orthorhombic Al2 Mo3 Nb3 (space group Pmm2) (uniaxially strained by -0.8% along [100]) was studied in PET-MAD-S 1.6 (machine-learned potential), where its volume equals 16.2 Å^3/atom. Within DFT-r2SCAN, altaite (lead monotelluride) is found to have a volume of 34.9 Å^3/atom. In experiments on PbTe (Fm-3m), the volume is 33.61 Å³/atom (298 K, diffraction). Within MEAM (force field), hexagonal Co1 Fe1 (space group P-6m2) (uniaxially strained by +2% along [0001]) is found to have a volume of 11.5 Å^3/atom. As measured, unstrained Co1 Fe1 (Pm-3m) has a volume of 11.66 Å³/atom (diffraction). Within PBE+D3(BJ), hexagonal B5 N6 Sc1 (space group P-6m2) is found to have a volume of 10.2 Å^3/atom. Within PBE+D3(BJ), monoclinic S4 Se2 Sn3 (space group Cm) is found to have a volume of 23.5 Å^3/atom. rhombohedral N8 Nb3 Ti4 Zr1 (space group R3m) was studied in DFT-r2SCAN, where its volume equals 10.3 Å^3/atom. PbSnO2 (space group P4mm) was studied in rev-vdW-DF2, where its volume equals 19.0 Å^3/atom. orthorhombic Ag3 Al4 Cu3 La2 (space group Amm2) (uniaxially strained by +1.6% along [010]) was studied in DFT-r2SCAN, where its volume equals 18.7 Å^3/atom. HfW2Si6 (space group C2/m) was studied in PET-OMat-S (machine-learned potential), where its volume equals 14.5 Å^3/atom. L10 NiFe (space group P4/mmm) (-0.5% biaxial strain in the (001) plane) was studied in PET-OMat-S (machine-learned potential), where its volume equals 11.1 Å^3/atom. Experimentally, unstrained NiFe (P4/mmm) has a volume of 11.49 Å³/atom (diffraction). Within SCAN, TiSiC2 (space group P63mc) (-1.6% biaxial strain in the (11-20) plane) is found to have a volume of 11.4 Å^3/atom. tetragonal Nb1 O6 Sr2 Ti1 (space group P4/mmm) was studied in SevenNet-l3i5 (machine-learned potential), where its volume equals 13.0 Å^3/atom.